First-principles data

At the r²SCAN+D4 level, Ga4TeSeS2 in P3m1 shows a calculated widest gap in the density of states around E_F of 0.732 eV and a calculated E_LUMO − E_HOMO of 0.732 eV.

At the PBE level, Nb₄N₅ in I4/m shows an electronic DOS in a window of about ±0.4 eV centered on the Fermi energy of 0.241 states/eV per atom.

As measured, SrTiO3 (Pm-3m) has a volume of 11.91 Å³/atom (diffraction). At the PET-OMat-S (machine-learned potential) level, SrTiO3 in R3m shows an average volume per atom of 12.4 Å³ per atom.

According to PBE, the As_Si defect in ordered Si₀.₃₇₅Ge₀.₆₂₅ in P4̄3m (substitution level 1/12) has a cell length a of 5.673 angstrom, a mean dopant–neighbour distance over the 4 closest atoms of 2.541 angstrom and a ΔV/V (per-atom volumes) of 1.298 %.

According to HSE06, PbSi₂N₄ in I4̄2d has a calculated E_LUMO − E_HOMO of 2.018 eV.

According to SCAN, the V_Te[0] defect (6-fold site) in Nb₃Te₄ in P6₃/m (in the niobium-rich limit, using a cell of 28 atoms) (remark: doubtful: it includes the strain energy of another functional's geometry) has a defect formation enthalpy ΔH_f of 1.94 eV.

According to PBEsol, the (112̄0) facet of zinc silicon nitride in R3m (thickness t = 4.6 Å) has a surface energy of 1.54 J/m2.

According to WC, Cs₂KGaCl₆ in F4̄3m (remark: doubtful) has a harmonic average of the effective mass of holes over crystal directions of 3.323 mₑ.

According to optB88-vdW, a two-dimensional crystal of 1T-hafnium(IV) sulfide in P3̄m1 (N = 2 layers) has a cleaving energy of 0.40 J/m2.

According to PBEsol, the Mo_W defect in ω-tungsten diboride (substitution level 1/16) has a cell length a of 3.002 angstrom, a unit cell dimension c of 13.95 angstrom, a mean dopant–neighbour distance over the 10 closest atoms of 2.335 angstrom and a ΔV/V (per-atom volumes) of -0.041 %.

According to PBE0@PBE, a two-dimensional crystal of ordered In₀.₅Ga₀.₅S in P3̄m1 (1-layer) (remark: doubtful) has a VBM depth below vacuum of 7.43 eV.

According to r2SCAN, Sr₂TiNbO₆ in P4/mmm has an electronic DOS in a window of about ±0.4 eV centered on the Fermi energy of 0.201 states/eV per atom.

At the PBEsol level, the V_Sb[0] defect in Pd₂SbHg in Fm3̄m (supercell of 32 atoms) shows an electronic DOS in a window of about ±0.4 eV centered on the Fermi energy of 0.390 states/eV per atom.

According to HSE06+D3(BJ), Bi2SbAsSe3Te3 in Pm has a calculated energy gap of 0.18 eV.

Experimentally, GaAs (F-43m) has an ionisation energy of 5.5 eV (sum of gap and electron affinity). According to PBE0@PBE, the (10-10) surface of wurtzite GaAs in P63mc (3.5 Å film) has a VBM depth below vacuum of 6.03 eV.

At the PBEsol level, the (112̄0) facet of ordered PbSe₀.₅Te₀.₅ in R3̄m (thickness t = 6.7 Å) shows a surface energy of 0.54 J/m2.

According to PET-OMat-S (machine-learned potential), Ni₃RuAl₄ in Im3̄m has a VRH shear modulus G of 79.44 GPa, an E_VRH of 206.4 GPa, a highest Γ-point phonon frequency of the simulation cell of 389.4 cm⁻¹, a mixing enthalpy with respect to Pm3̄m RuAl and Pm3̄m NiAl of -27.66 meV per atom, an isotropic Poisson ratio (VRH) of 0.299 and a polycrystalline longitudinal elastic wave velocity v_l of 6.570 km s⁻¹.

According to PBE, Cs₂PbSnI₅Cl in Pmmm has an electron band mass of 0.15 mₑ.

According to HSE06@PBE, the (010) facet of orthorhombic calcium dichloride in Pnnm (thickness t = 12.8 Å) has a conduction band minimum below the vacuum level of 2.09 eV.

According to vdW-DF-cx, a two-dimensional crystal of ordered W₀.₅Mo₀.₅Te₂ in Pm (1-layer) (remark: doubtful: it includes the strain energy of another functional's geometry) has an E_form of -0.01 eV/atom.

At the PBE level, W₂V₂S₇Te in P3m1 shows an electronic DOS in a window of about ±0.4 eV centered on the Fermi energy of 0.381 states/eV per atom, a spin polarization around the Fermi energy of -24.41 % and a highest spin magnetic moment among all atomic sites of 0.683 μ_B.

At the PBEsol level, the (100) surface of CeNi2GaAs in I4mm (6.1 Å film) (remark: doubtful) shows an electronic DOS in a window of about ±0.2 eV centered on the Fermi energy of 2.186 states/eV per atom.

According to optB86b-vdW, the (101̄1) facet of rhombohedral elemental bismuth in R3̄m (thickness t = 18.9 Å) has an electronic DOS in a window of about ±0.2 eV centered on the Fermi energy of 0.238 states/eV per atom.

According to PET-OMat-S+D3(BJ) (machine-learned potential), BiSb₃I₁₂ in R3 has an E_form of -0.70 eV/atom.